Simulation summary

Q: What does r2SCAN+rVV10 give for CaSnO3 (space group Pnma)?
A: The theoretical min. direct gap is 3.43 eV.

Measurements on Zn3As2 (I41/acd) find a band gap of 1.0 eV.
Task: estimate the HSE06+D3 result for zinc arsenide (space group P4_2/nmc, no. 137).
Answer: theoretical min. direct gap 0.61 eV

Q: What does LAK give for Ba3InS4Cl (space group I4/mcm, no. 140) (on the r2SCAN+rVV10 structure)?
A: The theoretical min. direct gap is 3.67 eV.

In the lab, In0.5Al0.5P (zincblende random alloy, F-43m) shows a smallest direct gap of 2.6 eV (film, low-temperature optical absorption).
Task: estimate the rev-vdW-DF2 result for InAlP2 (space group I-42d, no. 122).
Answer: theoretical min. direct gap 1.69 eV